{"compound": "L12 Pt3Ti", "system": "under biaxial strain of +1% in the (110) plane, other dimensions fixed", "method": "MEAM (force field)", "energy relative to the unstrained structure [meV per atom]": 5.208, "direction-averaged in-plane stress σip (positive for tension) [GPa]": 5.288}
{"compound": "SSe2TeZn4", "space_group": "No. 25", "method": "MACE-MPA-0 (machine-learned potential)", "cell volume per atom [Å^3/atom]": 24}
{"compound": "potassium scandium hafnium oxide (KScHf2O6)", "space_group": "No. 38", "method": "r2SCAN meta-GGA", "remark": "doubtful", "average electron effective mass [m₀]": 2.24}
{"compound": "copper cadmium oxide (Cu2CdO4)", "space_group": "No. 160", "method": "DFT-LDA", "density of states within about 0.4 eV of the Fermi energy [states/eV per atom]": 0.694, "ΔE relative to I41/amd [meV per atom]": 92.37}
{"compound": "AlLaO6PbTi", "space_group": "No. 216", "method": "SCAN", "average electron effective mass [m₀]": 1.51}
{"compound": "cobalt platinum nickel silicide (CoPtNi2Si4)", "space_group": "No. 6", "method": "optB88-vdW", "remark": "doubtful: it includes the strain energy of another functional's geometry", "formation enthalpy [eV/atom]": -0.5}
{"compound": "PbSb2Te4", "system": "two-dimensional structure", "method": "HSE06 hybrid DFT", "calculated bandgap [eV]": 1.1}
{"compound": "ReSnS2Te2", "space_group": "Imm2", "system": "+1% biaxial strain in the (100) plane", "method": "r2SCAN meta-GGA", "longest Te–neighbour distance in the first coordination sphere [Å]": 3.106, "out-of-plane strain ε⊥ for the (100) orientation [%]": -0.314}
{"compound": "titanium niobium nitride (Ti7NbN8)", "space_group": "No. 12", "method": "DFT (PBEsol)", "cell volume per atom [Å^3/atom]": 9}
{"compound": "GeBi4Te7", "space_group": "P-3m1", "system": "+1% biaxial strain in the (0001) plane", "method": "rev-vdW-DF2", "harmonic mean of the directional hole effective masses [m₀]": 0.082, "energy relative to the unstrained structure [meV per atom]": 1.246, "direction-averaged in-plane stress σip (positive for tension) [GPa]": 0.619}
{"compound": "rocksalt AlN", "expt.": "AlN (P63mc): shear modulus = 131 GPa, Young's modulus = 345 GPa (298 K)", "method": "DFT (PBE)", "Voigt–Reuss–Hill shear modulus [GPa]": 215.2, "Hill-averaged Young's modulus [GPa]": 502.5, "elastic modulus C11 [GPa]": 422.6, "elastic modulus C12 [GPa]": 166.6, "elastic modulus C44 [GPa]": 304.8}
{"compound": "magnesium zinc oxide (Mg3ZnO4)", "space_group": "No. 47", "system": "-1% strain applied along the [100] axis", "method": "DFT (PBEsol)", "static εr": 13}
{"compound": "magnesium mercury selenide (MgHgSe2)", "space_group": "No. 160", "system": "-1.6% (0001) biaxial strain", "method": "DFT (PBE)", "calculated bandgap [eV]": 0.2}
{"compound": "intermetallic RuCo", "space_group": "No. 156", "method": "DFT (PBE)", "net magnetization [μB/atom]": 0.6}
{"compound": "ruthenium cobalt nickel silicide (RuCoNiSi6)", "space_group": "No. 107", "system": "pressure: 1.5 GPa", "method": "r2SCAN meta-GGA", "cell volume per atom [Å^3/atom]": 13}
{"compound": "Ba3Ni2MoO9", "space_group": "P63/mmc", "method": "PBE+U", "cell volume per atom [Å^3/atom]": 13}
{"compound": "B1 InN", "expt.": "InN (F-43m): highest zone-centre phonon = 457 cm⁻¹ (film, Raman scattering)", "method": "GFN1-xTB (tight binding)", "remark": "without LO-TO splitting", "highest Γ-point phonon frequency [cm-1]": 256}
{"compound": "AsScSe2Te", "system": "two-dimensional structure", "method": "HSEsol", "calculated smallest valence-to-conduction band gap at the same k-point [eV]": 0.605}
{"compound": "CsCl-type AgMg", "system": "pressure: 4 GPa", "expt.": "AgMg (Pm-3m) at ambient pressure: volume = 18.00 Å³/atom (diffraction)", "method": "PBEsol+D3(BJ)", "cell volume per atom [Å^3/atom]": 16}
{"compound": "zirconium tantalum niobium nitride (ZrTa2NbN4)", "space_group": "No. 65", "system": "pressure: 4.5 GPa", "method": "DFT (PBEsol)", "density of states within about 0.2 eV of the Fermi energy [states/eV per atom]": 0.379}
{"compound": "AsGaInSb", "space_group": "No. 25", "system": "+2% strain along [010], no Poisson relaxation", "method": "PET-OMat-S (machine-learned potential)", "remark": "without LO-TO splitting", "highest Γ-point phonon frequency [cm-1]": 206}
{"compound": "zirconium hafnium titanium sulfide (ZrHf2TiS8)", "space_group": "No. 21", "method": "DFT-LDA", "cell volume per atom [Å^3/atom]": 21}
{"compound": "MoSSe", "space_group": "No. 8", "system": "+1% (100) biaxial strain", "method": "vdW-DF2", "average electron effective mass [m₀]": 0.78}
{"compound": "manganese zinc telluride (MnZnTe2)", "space_group": "No. 164", "method": "DFT (PBEsol)", "remark": "not the ground state", "net magnetization [μB/atom]": 1.1}